BLYP gives Ni₂AuSn₂ in P3m1, #156 a formation energy of 0.01 eV per atom.
DFT-PBEsol predicts that Ag₂Ga₂SSe₃ in C2, #5 ((001)-plane biaxial strain: +1.6%, cell clamped out of plane) has a calculated electronic band gap of 0.34 eV.
SevenNet-0+D3(BJ) (machine-learned potential) gives In₂Ga₂S₃Se in R3m, #160 a c44 of 7.45 GPa and a VRH Poisson's ratio of 0.303.
DFT (LDA) gives Ti₂CP in P6₃/mmc, #194 a calculated electronic band gap of 0.00 eV.
DFT-r2SCAN gives TaNbV₃Al in R3m, #160 an average volume per atom of 15.1 Å3/atom.
DFT-HSE06 predicts that Ti8Mo2NiPt in I4/mmm (+1.5% biaxial strain in the (100) plane, other dimensions held) has a density of states within about 0.4 eV of the Fermi energy of 1.019 states/eV per atom, an E_strain of 7.580 meV atom⁻¹ and a half-trace of the in-plane stress tensor (compression negative) of 4.920 GPa.
DFT-PBEsol predicts that Y2Rh2Sb in Immm has a lowest optical-branch frequency at the BZ center (negative for an imaginary mode) of 85.25 cm⁻¹, an e-ph coupling constant of 0.379 and an electron mean free path at 300 K of 5.700 nm.
TASK gives Rb₂AuBi in Cmcm, #63 (remark: doubtful) a reciprocal of the direction-averaged inverse hole effective mass of 1.876 m0.
DFT-r2SCAN predicts that Y₃GaAlN₅ in R3m, #160 (same cell size and shape as In₃GaAlN₅) has a calculated electronic band gap of 1.95 eV.
DFT-HSE06 predicts that K₂YO₆I in Fm3̄m, #225 ((001)-plane biaxial strain: +3%, cell clamped out of plane) has a calculated electronic band gap of 3.93 eV.
DFT-PBEsol gives Sr₂AgAl in Fm3̄m, #225 a resistivity ρ at 300 K of 37.1 μΩ·cm.
r²SCAN+SOC gives Pt4AgTiCu4 in Pmmm (-4.5% biaxial strain in the (100) plane) an average volume per atom of 13.7 Å3/atom.
WC gives HfRuAl₂ in F4̄3m, #216 (remark: doubtful: the gap is so narrow that the bands may be crossed or inverted) a calculated electronic band gap of 0.06 eV.
DFT-HSE06 gives ordered PbSe₀.₅Te₀.₅ in R3̄m, #166 ((0001) biaxial strain, ε = +1.5%) an average volume per atom of 32.3 Å3/atom.
PET-MAD-S 1.6 (machine-learned potential) predicts that SrSF in C2/m, #12 has a lowest optical-branch frequency at the BZ center (negative for an imaginary mode) of 93.18 cm⁻¹.
SCAN+rVV10 gives KTlS in P3m1 a reciprocal of the direction-averaged inverse hole effective mass of 1.032 m0.
TPSS predicts that Y3Zr in Pmm2 has a density of states within about 0.2 eV of the Fermi energy of 1.706 states/eV per atom and a ⟨vF⟩ of 2.159 10⁵ m/s.
DFT-HSE06 predicts that RhNi₂Al₃ in P4/mmm, #123 (remark: doubtful: it includes the strain energy of another functional's geometry) has a formation energy of -0.92 eV per atom.
PET-MAD-S 1.6 (machine-learned potential) predicts that LiInS in Cmcm, #63 has a B0 of 36 GPa.
DFT-PBEsol predicts that strontium gallium tantalate in C2/m, #12 has a mean Ga-site bond distance (CN = 6) of 1.982 Å.
DFT-r2SCAN predicts that ScZrV2P2 in I4mm has a density of states within about 0.2 eV of the Fermi energy of 0.386 states/eV per atom.
DFT-PBEsol predicts that RbLiZrF₆ in P312, #149 has a B0 of 24 GPa.
DFT (LDA) predicts that HP1-silicon disulfide (uniaxially strained by +2.4% along [010]) (remark: without LO-TO splitting) has a highest phonon wavenumber at q = 0 (without LO–TO splitting) of 590 cm⁻¹. In experiments on unstrained SiS2 (bulk chain structure of edge-sharing tetrahedra, Ibam), the highest zone-centre phonon is 630 cm⁻¹ (Raman).
DFT-HSE06 gives CaMg₂In₂N₄ in Cm, #8 a calculated electronic band gap of 1.65 eV.